First-principles data

Crystal & Space group & Case & Method & Cell volume per atom [Å³/atom] & experiment \\
\hline
alpha-MgCl2 & R-3m & - & DFT-LDA & 20.5 & volume = 21.88 Å³/atom (diffraction) \\
SnHfO4 & P-421m & +3% uniaxial strain along [110] & DFT (PBEsol) & 12.6 & - \\